[PBEsol] MgHgZn₂TeSe₃ (space group Cm): hole mass (harmonic mean over directions) = 0.196 m_e, shear modulus (Hill average) = 19.18 GPa, Young's modulus (Hill average) = 51.30 GPa, highest zone-centre vibration of the computed cell = 295.6 cm⁻¹, energy of mixing from MgHgZn2Se4 and MgHgZn2Te4 in the I-42m structure = 8.698 meV/atom, Poisson's ratio (Hill average) = 0.337
[PET-MAD-S 1.6 (machine-learned potential)] Sc₃PtZn₃Si₂ (space group P6̄2m): formation energy = -0.83 eV/atom
[r2SCAN] paramontroseite VO₂, -1% biaxial strain in the (001) plane: magnetic moment = 0.33 μB/atom
[MACE-MPA-0+D3(BJ) (machine-learned potential)] Sr₆SnGeO₂ (space group Fm3̄m): volume = 25.7 Å³/atom
[optPBE-vdW] NiYSe (space group Amm2): volume = 18.5 Å³/atom
[r2SCAN] Co₅Al₄Pb (space group P4/mmm) (remark: without LO-TO splitting): highest zone-center phonon = 426 cm-1
[r2SCAN] LiBiS₂ (space group R3̄m), -1.5% biaxial strain in the (0001) plane: energy relative to the unstrained cell = 3.830 meV/atom, mean in-plane stress, positive in tension = -1.802 GPa
[r²SCAN-L] Ba3Ca3Se5S (space group Cm): formation energy = -2.23 eV/atom
[TM] Hf₂GeN (space group P6₃/mmc): volume = 14.9 Å³/atom
[PET-OMAD-S (machine-learned potential)] In₄AlP₄Sb (space group Imm2): volume = 25.9 Å³/atom
[LDA] AlB2-type CrB₂: density of states within about 0.2 eV of the Fermi level = 0.825 states/eV per atom, mean Fermi velocity = 2.977 10⁵ m/s, largest spin moment on one atom = 0.000 μB, spin polarisation near the Fermi level = 48.11 % [observed: ordered moment = 0.5 μB (hexagonal C32 (AlB2-type), single crystal, for Cr, neutron scattering)]
[HSE06] ZrMoN (space group P4/nmm), +0.5% uniaxial strain along [110]: calculated band gap = 0.00 eV
[PET-OMAD-S (machine-learned potential)] TiRh₃ (space group Pm3̄m), -1.5% uniaxial strain along [001]: lowest optical phonon at the zone centre (negative if imaginary) = 167.9 cm⁻¹
[HISS] TaSb₄ (space group C2/c): calculated band gap = 0.00 eV
[r²SCAN+SOC] BaSbAs (space group Amm2), at 3 GPa: volume = 30.6 Å³/atom
[PET-OMat-S (machine-learned potential)] HfCuGa₅ (space group P4/mmm): formation energy = -0.19 eV/atom
[vdW-DF-cx] AgAuNi₁₀ (space group C2/m) (remark: doubtful: it includes the strain energy of another functional's geometry): energy of mixing from AuNi5 and AgNi5 in the Cmmm structure = -2.201 meV/atom
[LDA] Rb₂AuBi (space group Cmcm) (remark: without LO-TO splitting): highest zone-center phonon = 166 cm-1
[PBEsol] Ta2W3CN4 (space group P3m1): volume = 10.3 Å³/atom
[PBEsol] L11 PtCu (space group R-3m), +1.5% biaxial strain in the (11-20) plane: lowest optical phonon at the zone centre (negative if imaginary) = 105.2 cm⁻¹
[r2SCAN] Ba₂Y₂O₅ (space group C2/m), -4.5% uniaxial strain along [100], other dimensions held: mean distance to the nearest neighbour = 2.317 Å, shortest distance from Ba to its first shell of neighbours = 2.592 Å, longest distance from Ba to its first shell of neighbours = 2.889 Å
[r2SCAN] Si₄GePd₃ (space group R3): formation energy = -0.03 eV/atom
[LDA] Ti₂S (space group P3̄m1), on the lattice of Hf2S: density of states within about 0.2 eV of the Fermi level = 0.707 states/eV per atom, mean Fermi velocity = 1.964 10⁵ m/s
[PBEsol] HfZrCdAg (space group P4mm) (remark: without LO-TO splitting): highest zone-center phonon = 188 cm-1
[PBEsol] Cu3SbS4 (space group P-43m): formation energy = -0.27 eV/atom [observed: Cu3SbS4 (I-42m): formation enthalpy = -248 kJ/mol (powder, 298 K, EMF)]
[r2SCAN] CaThF₆ (space group Fm3̄m): lowest optical phonon at the zone centre (negative if imaginary) = 19.37 cm⁻¹, mean electronic relative permittivity = 1.847, long-wavelength refractive index (mean over directions) = 1.359, birefringence (extraordinary less ordinary index) = 0.000
[HSE06] Pt₇In (space group Fm3̄m): volume = 15.6 Å³/atom
[rVV10] Sn₃Se₄Te₂ (space group C2/m): density = 5.793 g/cm³, mean distance to the nearest neighbour = 2.798 Å, lattice constant a = 13.49 Å, lattice constant b = 3.956 Å, lattice constant c = 10.13 Å, β of the conventional cell = 100.7 °
[r2SCAN] Zr4RhGa (space group I422): resistivity times mean free path, ρλ (along c) = 9.689 10⁻¹⁶ Ω m²
[HSE06] RuNi8 (space group I4/mmm): density of states within about 0.2 eV of the Fermi level = 0.315 states/eV per atom, spin polarisation near the Fermi level = -26.30 %, largest spin moment on one atom = 1.966 μB
[PBEsol] GeSi₅ (space group I4̄m2), -0.8% uniaxial strain along [001]: calculated band gap = 0.34 eV
[PBEsol] Ti₂Pt₂InSb (space group I4̄2d): formation energy = -0.77 eV/atom